{"compound": "ordered In0.5Ga0.5N", "space_group": "P3m1", "system": "-3% (11-20) biaxial strain", "method": "r2SCAN meta-GGA", "volume [Å³ per atom]": 13}
{"compound": "PdAu intermetallic", "space_group": "R-3m", "system": "+2.25% (10-10) biaxial strain", "method": "DFT (PBEsol)", "volume [Å³ per atom]": 16}
{"compound": "barium zirconium titanium oxide (Ba3ZrTi2O9)", "space_group": "P4mm", "system": "uniaxial strain ∥ [001]: -1%", "method": "rigid-ion Morse (force field)", "volume [Å³ per atom]": 13}
{"compound": "Hf2Ta3WC6", "space_group": "Cm", "method": "SevenNet-0 (machine-learned potential)", "volume [Å³ per atom]": 11}
{"compound": "PtNiGe2", "space_group": "P21/m", "system": "-1% biaxial strain in the (001) plane", "method": "PET-OMat-S (machine-learned potential)", "volume [Å³ per atom]": 15}
{"compound": "platinum palladium germanide (PtPdGe2)", "space_group": "P2_1", "method": "DFT (PBE)", "volume [Å³ per atom]": 17}
{"compound": "indium bismuth sulfide (InBiS2)", "space_group": "P-6m2", "method": "rVV10", "volume [Å³ per atom]": 30}
{"compound": "MoSSe", "space_group": "P-6m2", "method": "GFN1-xTB (tight binding)", "remark": "doubtful: it relaxed to a cell whose proportions differ from the given one's by over 8%", "volume [Å³ per atom]": 19}
{"compound": "C7Si6Sn", "space_group": "R3m", "system": "uniaxial strain ∥ [11-20]: +1.5%", "method": "PET-MAD-S 1.6 (machine-learned potential)", "volume [Å³ per atom]": 11}
{"compound": "ordered Hf0.5Zr0.5N", "space_group": "Pmma", "system": "-2.4% (010) biaxial strain", "method": "PET-MAD-S 1.6 (machine-learned potential)", "volume [Å³ per atom]": 11}
{"compound": "vanadium sulfide (VS2)", "space_group": "P-3m1", "system": "+2.4% (0001) biaxial strain", "method": "DFT-LDA", "volume [Å³ per atom]": 16}
{"compound": "BrMoN", "space_group": "Cmmm", "system": "pressure: 6 GPa", "method": "revPBE", "volume [Å³ per atom]": 16}
{"compound": "ordered Hf0.25Zr0.75O2", "space_group": "C2/m", "method": "DFT (PBE)", "volume [Å³ per atom]": 13}
{"compound": "BaSrZrPbO6", "space_group": "Pmmm", "method": "DFT (PBEsol)", "volume [Å³ per atom]": 15}
{"compound": "ordered Sc0.25Ga0.25Al0.5N", "space_group": "Pm", "method": "PET-MAD-S 1.6 (machine-learned potential)", "volume [Å³ per atom]": 12}
{"compound": "Ge3IrNi3Si", "space_group": "Pm", "method": "DFT (PBEsol)", "volume [Å³ per atom]": 13}
{"compound": "ordered InGa0.5Al0.5S3", "space_group": "P-6m2", "system": "pressure: 3 GPa", "method": "MACE-MPA-0 (machine-learned potential)", "volume [Å³ per atom]": 21}
{"compound": "barium strontium titanium oxide (BaSr2Ti3O9)", "space_group": "P4/mmm", "system": "+0.8% (001) biaxial strain", "method": "r2SCAN meta-GGA", "volume [Å³ per atom]": 12}
{"compound": "Ge4Si3Ti", "space_group": "P-43m", "method": "PET-OMat-S (machine-learned potential)", "volume [Å³ per atom]": 23}
{"compound": "AgSn2", "space_group": "P6/mmm", "system": "at 2 GPa", "method": "r2SCAN meta-GGA", "volume [Å³ per atom]": 23}
{"compound": "cesium mercury phosphide (Cs4HgP2)", "space_group": "R-3m", "method": "DFT (PBEsol)", "volume [Å³ per atom]": 43}
{"compound": "PbGe3SeSTe2", "space_group": "Pm", "method": "PET-OMat-S (machine-learned potential)", "volume [Å³ per atom]": 28}
{"compound": "SrSc2HfO6", "space_group": "R32", "method": "DFT (PBEsol)", "volume [Å³ per atom]": 12}
{"compound": "YBCO (YBa2Cu3O7)", "method": "SevenNet-0 (machine-learned potential)", "volume [Å³ per atom]": 14, "measured": "volume = 13.24 Å³/atom (diffraction)"}